Calculated properties

According to BEEF-vdW, TiMnRhCo (F-43m, cubic) has a magnetic moment of 1.21 μB per atom.
According to GGA-PBEsol, a (110)-oriented surface of CaGaI3 (C2/m, monoclinic) (film 6.5 angstroms in thickness) has an electron affinity of 2.95 eV.
At the GGA-PBEsol level, a (100)-oriented surface of Ag2AsSe3 (Imm2, orthorhombic) (film 9.1 angstroms in thickness) shows a surface energy of 0.21 J/m².
At the r2SCAN meta-GGA level, a (11-20)-oriented surface of RbTlI2 (R3m, rhombohedral) (film 12.3 angstroms in thickness) shows a computed band gap of 3.23 eV.
According to HSE06 hybrid DFT, a two-dimensional (2D) nanosheet of SnGeTe3 (remark: doubtful: the average over energy may be far from the value at the Fermi level itself, and can even change the other way) has a density of states within about 0.4 eV of the Fermi level of 0.329 states/eV per atom.
According to HSE12, the neutral oxygen interstitial (O_i) in Ni5Ga6 (C2/m, monoclinic) (cell size N_atoms = 33) has a density of states within about 0.4 eV of the Fermi level of 0.255 states/eV per atom.
At the HSE06 hybrid DFT level, ScGaAl8N10 (C2/m, monoclinic) shows a hole mass (harmonic mean over directions) of 0.561 m_e and an energy of mixing from GaAl4N5 and ScAl4N5 in the Immm structure of -6.242 meV/atom.
At the r2SCAN-L level, tin on the indium site (SnIn) in Zr3InC (Cmcm, orthorhombic) (site fraction 1/6) shows a density of states within about 0.4 eV of the Fermi level of 0.632 states/eV per atom.
According to PET-OMat-S (machine-learned potential), a neutral Sc vacancy in ScFeZn4 (F-43m) (24-atom cell, from the pure elements) has a formation energy of 2.86 eV.
At the r2SCAN meta-GGA level, a neutral nickel vacancy defect (VNi) (4-fold site) in HfNi7As2 (I4/mmm, tetragonal) (cell size N_atoms = 50) shows a density of states within about 0.4 eV of the Fermi level of 0.427 states/eV per atom.
According to WC, FeCo3Ni8 (P-31m, trigonal) has a density of states within about 0.4 eV of the Fermi level of 1.152 states/eV per atom, a spin polarisation near the Fermi level of -61.99 % and a largest spin moment on one atom of 2.732 μB.
At the GGA-PBEsol level, a (100)-oriented surface of Au3Ge2 (P-1, triclinic) (film 19.5 angstroms in thickness) shows a density of states within about 0.2 eV of the Fermi level of 0.346 states/eV per atom.
According to HSE06 hybrid DFT, a (10-10)-oriented surface of Y2MnGa3 (P63/mmc, hexagonal) (film 4.8 angstroms in thickness) (remark: doubtful) has a density of states within about 0.2 eV of the Fermi level of 0.350 states/eV per atom.
According to GGA-PBEsol, carbon on the nitrogen site (CN) in ZrTa2N (P4/nmm, tetragonal) (site fraction 1/8) has a density of states within about 0.4 eV of the Fermi level of 0.635 states/eV per atom.
At the PET-OMat-S (machine-learned potential) level, Y5CN4 (R-3m, rhombohedral) shows a lowest optical phonon at the zone centre (negative if imaginary) of 83.66 cm⁻¹.
According to r2SCAN meta-GGA, a neutral tellurium vacancy defect (VTe) in NaInSeTe (Cc, monoclinic) (32-atom supercell, referenced to the pure elements) has a formation energy of 1.73 eV.
At the GGA-PBEsol level, FeCo4Pt (P6/mmm) shows a density of states within about 0.2 eV of the Fermi level of 0.812 states/eV per atom, a spin polarisation near the Fermi level of -66.29 %, a shear modulus (Hill average) of 90.04 GPa, a Young's modulus (Hill average) of 239.3 GPa, an elastic constant C11 of 412.4 GPa and an elastic constant C12 of 169.1 GPa.
According to LAK, mercury on the gallium site (HgGa) in Cr6GaAs (Pm-3, cubic) (site fraction 1/4) (remark: doubtful: it includes the strain energy of another functional's geometry) has a substitution energy of 3.83 eV.
According to TASK, bismuth on the copper site (BiCu) in wurtzite-stannite Cu2CdSiS4 (doped with 25% bismuth) has a computed widest gap near the Fermi level of 0.764 eV and a computed gap between filled and empty levels of 0.764 eV. Experimentally, undoped Cu2CdSiS4 (Pmn21) has a band gap of 2.52 eV (powder, UV/Vis/NIR diffuse reflectance).
According to GGA-PBEsol, Re substituting for Sn in RhSn2 (I4/mcm) (1 in 16) has a substitution energy of 3.22 eV.
At the HSE06 hybrid DFT level, Pt6AuSn (P4/mmm, tetragonal) shows a density of states within about 0.4 eV of the Fermi level of 0.706 states/eV per atom.
At the PET-OMat-S (machine-learned potential) level, KGaH2 (Cmcm, orthorhombic) (remark: without LO-TO splitting) shows a highest zone-center phonon of 1565 cm⁻¹.
At the r2SCAN meta-GGA level, HfSiO4 (hafnium silicate) (I41/amd, tetragonal) shows a hole mass (harmonic mean over directions) of 2.287 m_e.
At the GGA-PBEsol level, the (001) surface of IrPd8 (I4/mmm) (5.8 Å film) shows a surface energy of 2.02 J/m².
According to r2SCAN meta-GGA, phosphorus on the germanium site (PGe) (site 6 of 9) in Ge9Si7 (R3m, rhombohedral) (site fraction 1/27) has a lattice constant a of 3.932 Å, a lattice constant c of 76.81 Å, a mean distance from the doped site to its 4 nearest neighbours of 2.367 Å and a change in volume per atom of -0.512 %.
At the r2SCAN meta-GGA level, a (001)-oriented surface of SiSn (Pnnm, orthorhombic) (slab thickness 10.6 Å, H-passivated) shows a surface energy relative to the bulk and H2 molecules of 0.304 J/m².
At the PET-OMAD-S (machine-learned potential) level, GeSiC2 (Ama2) (remark: doubtful: it relaxed to a cell whose proportions differ from the given one's by over 8%) shows a formation energy of 0.80 eV per atom.
At the rMS-RPBEl level, a (110)-oriented surface of Sc2AsSb (P4/mmm, tetragonal) (film 11.2 angstroms in thickness) shows a work function of 4.18 eV.
At the r2SCAN meta-GGA level, Ir3PtCu4 (C2/m) shows a lattice constant a of 7.414 Å, a lattice constant b of 7.499 Å and a lattice constant c of 5.282 Å.
At the GGA-PBEsol level, gallium on the zinc site (GaZn) (site 3 of 3) in SrZn11 (I41/amd, tetragonal) (site fraction 1/22) shows a density of states within about 0.4 eV of the Fermi level of 0.215 states/eV per atom.
According to rVV10, a (100)-oriented surface of Na3BrI2 (Immm, orthorhombic) (film 11.0 angstroms in thickness) has an ionization energy of 5.71 eV.
According to GAM, a two-dimensional (2D) nanosheet of WTe2 (tungsten ditelluride) (P-6m2, hexagonal) (3-layer-thick film) has an electron affinity of 3.40 eV.